Calculated properties

When Al4 As3 Ga2 Sb3 (space group Pmm2, #25) is calculated with DFT (r2SCAN), the hole mass (harmonic mean over directions) is 0.184 m_e.
We ran SG4 on Pd2Sn3 (space group P-3m1) and found that its lowest optical phonon at the zone centre (negative if imaginary) is 58.50 cm⁻¹.
When As1 F6 Fe1 (space group R-3, #148) is calculated with r²SCANh (remark: not the ground state), the largest spin moment on one atom is 4.230 μB.
When titanite-type CaSi2O5 is calculated with MACE-MPA-0+D3(BJ) (machine-learned potential), the formation energy is -3.1 eV per atom. Measurements on CaSi2O5 (P-1) find a formation enthalpy of -2483 kJ/mol, or -3.217 eV per atom (by high-temperature oxide melt calorimetry).
When TeO3 (space group R-3c) is calculated with LAK, the volume is 12 Å³ per atom. In the lab, it shows a volume of 11.27 Å³/atom (diffraction).
We ran r²SCAN+D3(BJ) on trigonal Se (space group P3121) (remark: without LO-TO splitting) and found that its highest zone-center phonon frequency is 235 cm⁻¹. Measurements on it find a highest zone-centre phonon of 29.5 meV (trigonal, A1 mode, Raman).
We ran rVV10 on 1T-platinum disulphide and found that its highest zone-centre vibration of the computed cell is 328.0 cm⁻¹.
When B2 Fe1 Mn3 (space group Fmm2, #42) ((001)-plane biaxial strain: +2%) is calculated with DFT (r2SCAN) (remark: without LO-TO splitting), the highest zone-center phonon frequency is 626 cm⁻¹.